DFT results

CCo$_3$Cu$_5$ in P$\bar{3}$m1 was studied in DFT (r2SCAN), where its average volume per atom equals 10.7 A^3/atom.
The (071) surface of Mn4SiB4 in Immm was studied in DFT (r2SCAN), where its specific surface energy equals 2.08 J/m2.
Cr2Zr2SiO12 in Pbcn was studied in DFT (r2SCAN), where its elastic shear modulus equals 28 GPa and its Young's modulus E equals 69 GPa.
Within DFT-PBEsol, Ga$_2$Ti$_5$ in Imma is found to have an average volume per atom of 15.7 A^3/atom.
Within HSE06+D3, Cu3VO4 in I-42m is found to have a computed minimum direct energy gap of 2.01 eV, a mass density of 5.55 g cm⁻³ and a formation energy with respect to competing phases of 86 meV/atom. Experimentally, it has an optical gap of 1.17 eV (roughly, at an unstated temperature, by diffuse reflectance, on a powder).
Within hybrid DFT (HSE06), Ca3UO4(CO3)2 in P21/c is found to have a magnetization M of 0.00 μB per atom.
The (111) surface of Hf$_{16}$O$_{48}$RuZn$_{15}$ in P1 was studied in DFT (r2SCAN) (remark: perhaps lowered by a distortion), where its specific surface energy equals 1.67 J/m2.
Within DFT (r2SCAN), Ga$_3$O$_{12}$Sc$_2$Y$_3$ in Ia$\bar{3}$d is found to have a magnetization M of 0.00 μB per atom.
Ba$_7$Bi$_2$Ni in Cmc2$_1$ was studied in r2SCAN+rVV10, where its enthalpy of formation equals -0.54 eV per atom.
Within DFT (r2SCAN), SmAg7Mn7ScF48 in P1 (remark: 4f moments left out) is found to have a largest site-resolved magnetic moment of 2.38 Bohr magnetons, a J$_s$ of 0.19 T and a min(E$_{non}$-FM) − E$_{FM}$ of -20 meV per magnetic atom.
Within r2SCAN+U+rVV10, Br$_6$CuTl$_3$ in P2$_1$/c is found to have a mass density of 6.54 g cm⁻³ and a formation energy with respect to competing phases of 15 meV/atom.
Within DFT (r2SCAN), Au$_2$Ir$_2$Sc$_3$ in I4/mmm (remark: the magnetic order is undecided) is found to have a largest site-resolved magnetic moment of 0.20 Bohr magnetons, a J$_s$ of 0.03 T, an absolute value of the spin polarization at E$_F$ of 7 % and a min(E$_{non}$-FM) − E$_{FM}$ of -2 meV per magnetic atom.
A neutral C vacancy in V4GaSiC2 in P-6m2 was studied in DFT (r2SCAN), where its total magnetic moment difference (cell with one vacancy minus perfect cell) equals 0.00 Bohr magnetons.
The (10$\bar{1}$3) surface of ErGa$_2$Pt$_3$ in P6$_3$/mmc was studied in DFT (r2SCAN), where its vacuum work function equals 4.22 eV.
Within DFT (r2SCAN), alpha-quartz GeO$_2$ is found to have an enthalpy of formation of -1.76 eV per atom. Experimentally, it has a formation enthalpy of -551 kJ/mol (hexagonal, 298 K).
Within DFT (r2SCAN), dolomite-type B$_2$CaO$_6$Sn is found to have a self-trapping energy E$_{ST}$ for electrons of 0.70 eV, an electron polaron level below the CBM of 2.39 eV and an energy level below the CBM of an electron self-trapped on Sn of 2.39 eV.